Crystal	Symmetry	Case	measured	Theory	Calculated E_gap [eV]
2H-BaNiO3	P63/mmc	-1% biaxial strain in the (0001) plane	-	DFT (LDA)	0.9
Ga3Al2P4Sb	Imm2	+4.5% biaxial strain in the (001) plane	-	DFT (LDA)	0.6
Sc₂InS	R3̄m	-	-	DFT (LDA)	0.0
Mn₃Cu₂Zn₃	Immm	-	-	DFT (r2SCAN)	0.0
tetragonal LaVO4	I41/amd	-	LaVO4 (monoclinic monazite, P21/c): band gap = 3.5 eV (powder)	hybrid DFT (HSE06)	4.5
Hf₃IrAu₂Al₃	P6̄2m	under 12 GPa pressure	-	hybrid DFT (HSE06)	0.0
Sn₅Te₆	R3̄m	-	-	vdW-DF-cx	0.0
Zn₄SeTe₂S	Cm	-	-	DFT (PBEsol)	0.9